First-principles data

At the GFN1-xTB (tight binding) level, Ga5NP4 [Imm2] shows a shear modulus (Hill average) of 39.86 GPa, a Young's modulus (Hill average) of 100.6 GPa, a Poisson's ratio (Hill average) of 0.262, a Vickers hardness (empirical estimate) of 6.019 GPa, a longitudinal speed of sound in a polycrystal of 5.601 km/s and a transverse speed of sound in a polycrystal of 3.179 km/s.
At the SevenNet-0 (machine-learned potential) level, Ta2Ni3Zn [P63/mmc] shows a shear modulus (Hill average) of 29.52 GPa, a Young's modulus (Hill average) of 84.01 GPa, an elastic constant C11 of 256.0 GPa, an elastic constant C12 of 164.7 GPa, an elastic constant C13 of 132.7 GPa and an elastic constant C33 of 267.2 GPa.
At the SevenNet-l3i5 (machine-learned potential) level, Zr5GaSn2 [I4/mcm] shows a shear modulus (Hill average) of 34.27 GPa, a Young's modulus (Hill average) of 92.35 GPa, an elastic constant C11 of 158.7 GPa, an elastic constant C12 of 86.48 GPa, an elastic constant C13 of 66.53 GPa and an elastic constant C33 of 152.3 GPa.
According to PET-OMat-S+D3(BJ) (machine-learned potential), MgCdTi2N4 [Pc] has a shear modulus (Hill average) of 50.92 GPa, a Young's modulus (Hill average) of 136.8 GPa, a highest zone-centre vibration of the computed cell of 776.2 cm⁻¹, a Poisson's ratio (Hill average) of 0.343, a longitudinal speed of sound in a polycrystal of 6.820 km/s and a transverse speed of sound in a polycrystal of 3.335 km/s.
According to DFT (PBEsol), BaSrPt2Te2 [Imm2] has a shear modulus (Hill average) of 27.06 GPa, a Young's modulus (Hill average) of 71.42 GPa, a highest zone-centre vibration of the computed cell of 175.8 cm⁻¹, an energy of mixing from BaPtTe and SrPtTe in the P63/mmc structure of 7.706 meV/atom, a Poisson's ratio (Hill average) of 0.320 and a longitudinal speed of sound in a polycrystal of 3.382 km/s.
At the r2SCAN meta-GGA level, Rb2PdCl3I [Amm2] shows a shear modulus (Hill average) of 7.21 GPa, a Young's modulus (Hill average) of 18.11 GPa, a Poisson's ratio (Hill average) of 0.255, a longitudinal speed of sound in a polycrystal of 2.519 km/s, a transverse speed of sound in a polycrystal of 1.444 km/s and an elastic Debye temperature of 146.0 K.
According to MACE-MPA-0 (machine-learned potential), Co2ZnGe [P4/mmm] has a shear modulus (Hill average) of 67.59 GPa, a Young's modulus (Hill average) of 180.3 GPa, an elastic constant C11 of 246.7 GPa, an elastic constant C12 of 156.0 GPa, an elastic constant C13 of 152.0 GPa and an elastic constant C33 of 220.7 GPa.
At the PET-OMat-S (machine-learned potential) level, Sc2InGa2N5 [C2/m] shows a shear modulus (Hill average) of 106.2 GPa, a Young's modulus (Hill average) of 268.0 GPa, a Poisson's ratio (Hill average) of 0.262, a longitudinal speed of sound in a polycrystal of 7.330 km/s, a transverse speed of sound in a polycrystal of 4.162 km/s and an elastic Debye temperature of 615.3 K.
According to PET-OMAD-S (machine-learned potential), Zn2Sn2PBi2Sb [P1] has a shear modulus (Hill average) of 19.10 GPa, a Young's modulus (Hill average) of 50.27 GPa, a highest zone-centre vibration of the computed cell of 325.9 cm⁻¹, an energy of mixing from Zn2Sn2PSb3 and Zn2Sn2PBi3 in the C2 structure of 0.804 meV/atom, a Poisson's ratio (Hill average) of 0.316 and a longitudinal speed of sound in a polycrystal of 3.293 km/s.
According to MACE-MPA-0 (machine-learned potential), ZnP2 [Pna21] has a shear modulus (Hill average) of 32.36 GPa, a Young's modulus (Hill average) of 84.81 GPa, a Poisson's ratio (Hill average) of 0.310, a longitudinal speed of sound in a polycrystal of 5.780 km/s, a transverse speed of sound in a polycrystal of 3.031 km/s and an elastic Debye temperature of 371.8 K. In the lab, ZnP2 (P43212) shows a shear modulus of 39.3 GPa (by ultrasound, on a single crystal). In the lab, ZnP2 (α, P41212) shows a Debye temperature of 465 K.
At the PET-MAD-S 1.6 (machine-learned potential) level, Ti4C2SbP [P-6m2] shows a shear modulus (Hill average) of 97.77 GPa, a Young's modulus (Hill average) of 240.0 GPa, an elastic constant C11 of 253.8 GPa, an elastic constant C12 of 82.42 GPa, an elastic constant C13 of 81.52 GPa and an elastic constant C33 of 330.7 GPa.
At the GFN1-xTB (tight binding) level, Bi4TeSe5 [Cm] shows a shear modulus (Hill average) of 15.38 GPa, a Young's modulus (Hill average) of 41.70 GPa, a highest zone-centre vibration of the computed cell of 207.8 cm⁻¹, an energy of mixing from Bi2Te3 and Bi2Se3 in the R3m structure of -2.485 meV/atom and a Poisson's ratio (Hill average) of 0.355.
At the DFT (PBEsol) level, Cd3Hg2S3Se2 [C2] shows a shear modulus (Hill average) of 16.07 GPa, a Young's modulus (Hill average) of 44.08 GPa, a Poisson's ratio (Hill average) of 0.371, a longitudinal speed of sound in a polycrystal of 3.535 km/s, a transverse speed of sound in a polycrystal of 1.601 km/s and an elastic Debye temperature of 180.8 K.
At the MACE-MPA-0 (machine-learned potential) level, Al3SbAs2 [Cmcm] shows a shear modulus (Hill average) of 28.97 GPa, a Young's modulus (Hill average) of 76.57 GPa, a highest zone-centre vibration of the computed cell of 283.7 cm⁻¹, an energy of mixing from AlAs and AlSb in the P63/mmc structure of 9.548 meV/atom, a Poisson's ratio (Hill average) of 0.322 and a longitudinal speed of sound in a polycrystal of 4.756 km/s.
At the r2SCAN meta-GGA level, InGa3N2As2 [P3m1] shows a shear modulus (Hill average) of 40.01 GPa, a Young's modulus (Hill average) of 104.7 GPa, an elastic constant C11 of 138.2 GPa, an elastic constant C12 of 58.86 GPa, an elastic constant C13 of 59.30 GPa and an elastic constant C33 of 196.5 GPa.
According to DFT (PBEsol), CaS2 [Immm] has a shear modulus (Hill average) of 12.94 GPa, a Young's modulus (Hill average) of 35.68 GPa, a Poisson's ratio (Hill average) of 0.379, a longitudinal speed of sound in a polycrystal of 5.088 km/s, a transverse speed of sound in a polycrystal of 2.248 km/s and an elastic Debye temperature of 267.5 K.